Task: estimate the PET-MAD-S 1.6 (machine-learned potential) result for Pd₂LaSb₂ in #129.
Answer: formation energy -0.95 eV per atom

Q: What does DFT-LDA give for GaCuCd₄O₆ in #10?
A: The formation energy is -1.34 eV per atom.

Task: estimate the SCAN result for Co₆ZnP₄ in #187 (remark: doubtful: it includes the strain energy of another functional's geometry).
Answer: formation energy -0.44 eV per atom

Task: estimate the PW91 result for InBN2 in P3m1 (remark: doubtful: it includes the strain energy of another functional's geometry).
Answer: formation energy 0.17 eV per atom

Task: estimate the r2SCAN meta-GGA result for B2 CuTi (started as CsCl type) (remark: doubtful: it includes the strain energy of another functional's geometry).
Answer: formation energy -0.08 eV per atom
As measured, CuTi (P4/nmm) has a formation enthalpy of -0.115 eV/atom (powder, calorimetry).

Task: estimate the LAK result for SnTiCa₂O₆ in #225.
Answer: formation energy -2.92 eV per atom

Q: What does PBE+U give for Zn₂Au₂₀EuBa₅ in #25?
A: The formation energy is -0.53 eV per atom.

Task: estimate the PBE+U result for NiMn₃Li₄O₈ in #12.
Answer: formation energy -2.04 eV per atom

Task: estimate the r2SCAN+rVV10 result for Ti₂LaNaO₆ in #123 (remark: doubtful: it includes the strain energy of another functional's geometry).
Answer: formation energy -3.42 eV per atom

Q: What does DFT (PBE) give for InCuRbN₂ in #115?
A: The formation energy is 0.49 eV per atom.

Task: estimate the DFT-LDA result for CrPtSe4 in P2/m (remark: doubtful: it includes the strain energy of another functional's geometry).
Answer: formation energy -0.33 eV per atom

Task: estimate the SevenNet-l3i5 (machine-learned potential) result for BiPb₅ in #155.
Answer: formation energy 0.01 eV per atom